DFT results

Y2NiMnO6 (space group P21/c)
functional: r²SCAN+U
volume: 10.8 Å³ per atom

titanium sulfide Ti2S (space group Pnnm, orthorhombic), wavelength: 633, thickness: 10
functional: PBEsol, for the best-conducting or the mean polarisation
remark: above a zero of ε1 at 1.20 eV that is too damped to count
energy of the first plasmon for the polarisation of highest conductivity or averaged over polarisations: 20.43 eV

Nb-W compound Nb4W5 (space group I4/mmm, tetragonal)
functional: r2SCAN
magnetic moment per atom: 0.00 Bohr magnetons per atom

Hf-Zr-W compound HfZrW4 (space group F-43m, cubic)
functional: r2SCAN
heat of formation: -0.15 eV/atom

FePtSbO6 (space group P-31c, trigonal)
functional: r²SCAN+U
ρ_calc: 7.86 g cm⁻³
decomposition energy ΔEd (compound minus competing phases): 64 meV/atom

zinc manganese oxide Zn3Mn9O16 (space group P-4m2, tetragonal)
functional: r2SCAN
ρ_calc: 5.18 g cm⁻³
decomposition energy ΔEd (compound minus competing phases): 1 meV/atom
cohesive energy of the solid: 4.83 eV/atom

bismuth selenide Bi3Se4 (space group R-3m, rhombohedral)
functional: r²SCAN+D4
volume: 29.4 Å³ per atom
experiment: volume = 29.67 Å³/atom (diffraction)

Ti2GeO6 (space group P-31m, trigonal)
functional: B3LYP
remark: without LO-TO splitting
top zone-centre optical mode: 746 cm-1

Mg2SiSe4 (space group Pnma, orthorhombic)
functional: HSE06
theoretical lowest direct bandgap: 3.07 eV

Ag2HgGeTeS3 (space group P1, triclinic)
functional: r²SCANh, of the electrons alone, at long wavelengths
refractive index anisotropy (Δn): 0.169
RI: 2.746

HgCd3S4 (space group P-43m)
functional: r²SCAN+rVV10
ρ_calc: 5.50 g cm⁻³
decomposition energy ΔEd (compound minus competing phases): 15 meV/atom
cohesive energy of the solid: 2.75 eV/atom

thorium zinc telluride Th2Zn2Te (space group R-3m, rhombohedral), (01-15) facet
functional: r²SCAN+rVV10
work function Φ: 3.55 eV

chromium(II) phosphate (Cr3(PO4)2) (space group P21/c, monoclinic)
functional: Boltzmann equation in r²SCAN+U
proportion of κ_lat due to intermode phonon tunnelling at 300 K (Boltzmann transport, r²SCAN+U): 6.27 %
mode-averaged phonon linewidth normalized by frequency at 300 K in r2SCAN with a Hubbard U correction: 1.5 %

Sr2SiSe2S2 (space group Ama2, orthorhombic)
functional: r²SCAN+rVV10
magnetic moment per atom: 0.00 Bohr magnetons per atom

Li-Ti-Ga compound LiTiGa6 (space group P4/mmm, tetragonal), spin-orbit: if heavy
functional: r2SCAN
line resistivity at 8 nm linewidth and 300 K (square cross-section, r2SCAN with any spin-orbit coupling correction): 35.4 μΩ cm

Bi3AsTe6 (space group R3m, rhombohedral)
functional: optB86b-vdW
magnetic moment per atom: 0.00 Bohr magnetons per atom